Q: What does HSE06 give for CsTaI6 (R-3)?
A: The theoretical band gap is 1.9 eV.

Task: estimate the r²SCAN result for rhombohedral BeNiF6 (beryllium nickel fluoride) (R-3, #148).
Answer: theoretical band gap 1.7 eV

Q: What does r²SCAN give for cubic Th-Ru-Zn compound Th2RuZn (Fm-3m, #225)?
A: The theoretical band gap is 0.0 eV.

Q: What does r2SCAN+rVV10 give for cubic Ac4Bi3Po (Pm-3m, #221)?
A: The theoretical band gap is 0.0 eV.

Q: What does HSE06 give for rhombohedral SrHfZrSnO6 (R3, #146)?
A: The theoretical band gap is 4.2 eV.

Task: estimate the HSE06 result for monoclinic Sr2I3Br (P2_1, #4).
Answer: theoretical band gap 4.9 eV

Q: What does PBEsol give for Sc3Be4B4 (I4/mmm)?
A: The theoretical band gap is 0.0 eV.

Q: What does HSE06 give for In2(CN2)3 (C2/m)?
A: The theoretical band gap is 3.5 eV.

Task: estimate the G0W0 with spin-orbit coupling result for orthorhombic BaAuSF (Cmme, #67).
Answer: theoretical band gap 2.6 eV

Q: What does evGW0 give for orthorhombic Li2CdBr4 (lithium cadmium bromide) (Pmn2_1, #31)?
A: The theoretical band gap is 6.3 eV.

Task: estimate the HSE06 result for tetragonal Cu2ZnSnS4 (copper zinc tin sulfide) (I-4, #82).
Answer: theoretical band gap 1.3 eV

Q: What does r2SCAN+rVV10 give for orthorhombic NaBa3SnSb (sodium barium tin antimonide) (Pmn2_1, #31)?
A: The theoretical band gap is 0.3 eV.

Task: estimate the HSE06 result for cubic Cs2TlYBr6 (cesium thallium yttrium bromide) (Fm-3m, #225).
Answer: theoretical band gap 4.4 eV

Task: estimate the evGW0 result for orthorhombic K2SiH2F4 (Imm2, #44).
Answer: theoretical band gap 10.3 eV

Q: What does evGW0 give for monoclinic NaLiNb2O6 (sodium lithium niobium oxide) (Pc, #7)?
A: The theoretical band gap is 5.2 eV.

Q: What does HSE06+D3 give for ReB2-type OsB2?
A: The theoretical band gap is 0.0 eV.
As measured, OsB2 (Pmmn) has a band gap of 0 eV (a metal, no gap).

Q: What does HSE06 give for monoclinic CaLa2B10O19 (C2, #5)?
A: The theoretical band gap is 7.6 eV.
As measured, it has a band gap of 8.3 eV.

Task: estimate the HSE06 result for trigonal ScAlBr6 (scandium aluminum bromide) (P312, #149).
Answer: theoretical band gap 4.1 eV

Task: estimate the r²SCAN result for rhombohedral Y3In3SnTe7 (yttrium indium tin telluride) (R3, #146).
Answer: theoretical band gap 1.1 eV

Q: What does r²SCAN give for orthorhombic LiCe2HO3 (Immm, #71)?
A: The theoretical band gap is 0.3 eV.

Q: What does HSE06 give for NaSrP (P-62m)?
A: The theoretical band gap is 2.0 eV.

Q: What does HSE06 give for tetragonal PbMoO4 (lead molybdenum oxide) (P4/nbm, #125)?
A: The theoretical band gap is 3.0 eV.

Q: What does DD-r2SCANH give for orthorhombic TiPN3 (Amm2, #38)?
A: The theoretical band gap is 1.9 eV.

Task: estimate the HSE06 result for tetragonal Cs2Ge3O7 (P-42_1m, #113).
Answer: theoretical band gap 4.5 eV

Q: What does HSE06 give for rhombohedral CsNbF6 (cesium niobium fluoride) (R-3, #148)?
A: The theoretical band gap is 7.7 eV.

Q: What does DD-r2SCANH with spin-orbit coupling give for rhombohedral PbHfO3 (lead hafnium oxide) (R3m, #160)?
A: The theoretical band gap is 4.4 eV.
Measurements on PbHfO3 (perovskite, Pbam) find a band gap of 3.4 eV (optical measurement).

Task: estimate the HSE06 result for rhombohedral Tl3SbO3 (R3m, #160).
Answer: theoretical band gap 1.9 eV

Q: What does HSE06+D3 give for rhombohedral InGa3Te4 (indium gallium telluride) (R3m, #160)?
A: The theoretical band gap is 0.6 eV.

Q: What does DD-r2SCANH with spin-orbit coupling give for NaLiMg2As2 (P-4m2)?
A: The theoretical band gap is 2.4 eV.

Task: estimate the DD-r2SCANH with spin-orbit coupling result for CaAgAsO4 (Cmcm).
Answer: theoretical band gap 4.5 eV

Task: estimate the HSE06 result for tetragonal Ac2ZnO4 (actinium zinc oxide) (I4/mmm, #139).
Answer: theoretical band gap 1.8 eV

Q: What does HSE06 give for tetragonal ScIn2Cl4F (P4/mmm, #123)?
A: The theoretical band gap is 2.6 eV.